First-principles data

r2SCAN run on Cu2AgCo3 (11-20) [P3m1], 6.4 Å thick film finished: average distance from each atom to its closest neighbor = 2.410 Å, slab thickness between the outermost nuclei = 5.930 Å, minimum distance between any two atoms = 2.287 Å
PBEsol run on HgRbF2Br (110) [P21/m], 3.9 Å thick film finished: E_vac − E_CBM = 3.91 eV
r2SCAN run on ordered Mg0.4Cd0.4Zn0.2S0.6Se0.4 [Cm] finished: ΔHf = -1.12 eV atom⁻¹
r2SCAN+rVV10 run on Ga7BAs4Sb4 [Amm2], In_Ga defect (site 3 of 5), site fraction 1/14 (remark: doubtful: it includes the strain energy of another functional's geometry) finished: energy of substitution = 0.29 eV
r2SCAN run on TlSr (110) [Pm-3m], 17.0 Å thick film finished: average distance from each atom to its closest neighbor = 3.458 Å, slab thickness between the outermost nuclei = 14.58 Å, minimum distance between any two atoms = 3.418 Å
rVV10 run on AcSbOSe2 [P4/nmm], isolated sheet, layer count 2 finished: work function Φ = 5.29 eV
PBEsol run on HfSe2 [Pca21] finished: calculated bandgap energy = 0.64 eV [experiment: HfSe2 (P-3m1): band gap = 1.1 eV]
optPBE-vdW run on Ru4Co2Ge2Si [Amm2] (remark: doubtful: the cell and its end members may not have kept one structure) finished: enthalpy of mixing ΔH_mix from the P-62m end members Ru6Ge2Si and Co6Ge2Si = -6.385 meV per atom
GAM run on alpha-PbO2 [Pbcn], (010) surface, 14.8 Å film finished: E_vac − E_CBM = 6.95 eV
HSE06 run on NaSnF2Br [P21/m], (010) surface, 4.0 Å film (remark: doubtful: it includes the strain energy of another functional's geometry) finished: surface energy σ = 0.10 J/m^2
SOGGA run on hexagonal Pd2Ge [P-62m] finished: ΔHf = -0.61 eV atom⁻¹
PBEsol run on ordered AlGaS0.5Te2.5 [P1] finished: average volume per atom = 29.3 Å³/atom